Simulation summary

Within hybrid DFT (HSE06), the (100) surface of BiCuSeO (P4/nmm) (7.7 Å film) is found to have an ionization potential (IP) of 4.67 eV.
Within PBE+U, the (001) facet of TiGe2O6 (C2) (5.9-Å-thick slab) is found to have an ionization potential (IP) of 7.69 eV.
An ultrathin sheet of Bi2SSeTe (R3m) (3 monolayers) was studied in HSE06@PBE (remark: doubtful), where its ionization potential (IP) equals 5.90 eV.
The (101) surface of β-Cu2HgI4 (I-42m) (16.7 Å film) was studied in hybrid DFT (HSE06), where its ionization potential (IP) equals 6.17 eV.
Within r²SCAN+D3(BJ), the (001) facet of alpha-cristobalite silicon(IV) oxide (P4_12_12) (5.2-Å-thick slab) is found to have an ionization potential (IP) of 8.25 eV. Experimentally, SiO2 (amorphous) has an ionisation energy of 9.4 eV.
Within PBEsol+D3, an ultrathin sheet of BiSb3Se3Te3 (Cm) (layer count 1) (remark: doubtful) is found to have an ionization potential (IP) of 5.55 eV.
Within DFT (PBE), the (010) surface of ScAlGaN3 (C2/c) (13.9 Å film) is found to have an ionization potential (IP) of 4.15 eV.
Within DFT (PBE), the (110) surface of zinc-blende GaSb (F-43m) (4.4 Å film) is found to have an ionization potential (IP) of 4.82 eV. Experimentally, it has an ionisation energy of 4.91 eV ((110) face).